With GGA-PBEsol, we obtain for ordered Mg0.4Zn0.6 [R-3m, no. 166] a lowest optical-branch frequency at the BZ center (negative for an imaginary mode) of 57.94 cm⁻¹.
With r²SCAN, we obtain for TeS [P1, no. 1] (-3% biaxial strain in the (001) plane) (remark: doubtful: it relaxed to a cell whose proportions differ from the given one's by over 8%) an atomic volume of 29 Å³ per atom.
Calculations on PtAl4 [I4/mmm, no. 139] with HSE yield a density of states within about 0.2 eV of the Fermi energy of 0.262 states/eV per atom.
Calculations on ScTiNbAu [P4mm, no. 99] with PET-OMat-S (machine-learned potential) yield a formation energy of -0.3 eV per atom.
Calculations on NbRu5Al4 [P4/mmm, no. 123] with PET-MAD-S 1.6 (machine-learned potential) yield a modulus of rigidity (Hill average) of 108.6 GPa, an isotropic Young's modulus in the Voigt–Reuss–Hill (VRH) scheme of 276.5 GPa, a second-order elastic constant C11 of 345.9 GPa, a second-order elastic constant C12 of 130.5 GPa, a second-order elastic constant C13 of 127.7 GPa and a second-order elastic constant C33 of 362.0 GPa.
With r²SCAN, we obtain for Zn3TiRh4 [P4/mmm, no. 123] an atomic volume of 14 Å³ per atom.
With AM05, we obtain for BeMgCd2Se4 [P-42m, no. 111] a CBM effective mass of 0.14 m₀.
With r²SCAN, we obtain for Cs3ClBr2 [P-3m1] a CBM effective mass of 0.40 m₀.
Calculations on MgTiCu4 [F-43m, no. 216] (on the lattice of MgHfCu4) with PET-MAD-S 1.6 (machine-learned potential) (remark: without LO-TO splitting) yield a highest optical phonon frequency at Γ of 312 cm⁻¹.
Calculations on arsenic trifluoride [Cmcm, no. 63] with r²SCAN+D3(BJ) yield an atomic volume of 14 Å³ per atom.
With rVV10, we obtain for NbWMo2Se8 [Pmm2] a lowest optical-branch frequency at the BZ center (negative for an imaginary mode) of 22.12 cm⁻¹.
With r²SCAN, we obtain for LiCuGa2Se2S2 [C2, no. 5] (+2.4% biaxial strain in the (010) plane, other dimensions held) a lowest optical-branch frequency at the BZ center (negative for an imaginary mode) of 74.98 cm⁻¹.
Calculations on In2NAs [P-4m2] (-2.4% biaxial strain in the (001) plane) with GGA-PBEsol yield a density of states within about 0.2 eV of the Fermi energy of 0.241 states/eV per atom, a mean carrier speed at the Fermi energy of 3.242 10⁵ m/s, a ħω_p (directional average) of 1.761 eV, an unscreened plasma energy in the basal plane of 1.914 eV, a free-carrier plasma energy in the c direction of 1.406 eV and an orientationally averaged ρλ figure of merit of 42.29 10⁻¹⁶ Ω m².
Calculations on ordered RbIBr0.5Cl0.5 [P-1, no. 2] (2 + 2 superlattice) with r²SCAN+D3(BJ) yield a mean high-frequency relative permittivity of 3.161 and a mean long-wavelength refractive index of 1.778.
As measured, unstrained Zr2N2Se (P63/mmc) has a = 3.64, c = 13.164 Å. Calculations on Zr2N2Se [P63/mmc] (+1% biaxial strain in the (0001) plane) with HSE yield a cell parameter a of 3.674 Å, a c of 13.11 Å, a D_calc of 6.272 g cm⁻³, a mean distance to the closest neighbouring atom of 2.298 Å, a shortest Zr nearest-neighbour distance of 2.144 Å and a distance from zirconium to the furthest atom in its first coordination sphere of 2.161 Å.
Calculations on Cd2HgS3 [Cmc21, no. 36] with r²SCAN yield a lowest optical-branch frequency at the BZ center (negative for an imaginary mode) of 29.87 cm⁻¹, a Tr(κL)/3 at 300 K of 1.767 W/(m K) and an isotopically pure lattice thermal conductivity κ_pure at 300 K, averaged over x, y and z of 1.783 W/(m K).
With TASK, we obtain for rubidium lead iodide [I4/mcm, no. 140] a harmonic mean of the directional hole effective masses of 0.276 m₀.
With r²SCAN, we obtain for ordered Sn0.5Ge2.5C [Cmm2, no. 35] (at 8 GPa) (remark: doubtful: the cell's symmetry or starting geometry may have kept it from a lower structure; without LO-TO splitting) a highest optical phonon frequency at Γ of 660 cm⁻¹.
With HSE, we obtain for YZrF6 [Fm-3m] (on the lattice of ScZrF6) a density of states within about 0.2 eV of the Fermi energy of 0.615 states/eV per atom.
Calculations on ordered In0.6Al0.4As0.2Sb0.8 [R3m, no. 160] (+2% biaxial strain in the (10-10) plane) with SevenNet-0 (machine-learned potential) yield a lowest optical-branch frequency at the BZ center (negative for an imaginary mode) of 25.13 cm⁻¹.
Measurements on unstrained Ni3Fe (Pm-3m) find an ordered moment of 2.97 μB (for Fe, neutron diffraction). With OFR2, we obtain for L12 Ni3Fe [Pm-3m, no. 221] (-3% uniaxial strain along [110]) a density of states within about 0.2 eV of the Fermi energy of 0.707 states/eV per atom, a mean carrier speed at the Fermi energy of 3.177 10⁵ m/s, a spin polarization P close to the Fermi level of -58.32 % and a maximum atom-resolved spin moment of 2.935 μ_B.
Calculations on HgZn3S2Te2 [P3m1] with Stillinger-Weber (force field) yield a modulus of rigidity (Hill average) of 28.72 GPa, an isotropic Young's modulus in the Voigt–Reuss–Hill (VRH) scheme of 77.41 GPa, a second-order elastic constant C11 of 140.8 GPa, a second-order elastic constant C12 of 76.65 GPa, a second-order elastic constant C13 of 57.56 GPa and a second-order elastic constant C33 of 110.3 GPa.
Calculations on rock-salt indium phosphide [Fm-3m, no. 225] (-0.75% uniaxial strain along [111]) with r²SCAN-L yield a density of states within about 0.2 eV of the Fermi energy of 0.537 states/eV per atom, a mean carrier speed at the Fermi energy of 6.579 10⁵ m/s, an energy difference ΔE with respect to the unstrained lattice of 0.369 meV per atom and a longitudinal stress in uniaxial tension (+) or compression (−) of -0.694 GPa.
With optB88-vdW, we obtain for SrGaAlTe4 [P4/nbm, no. 125] a calculated band gap of 0.8 eV.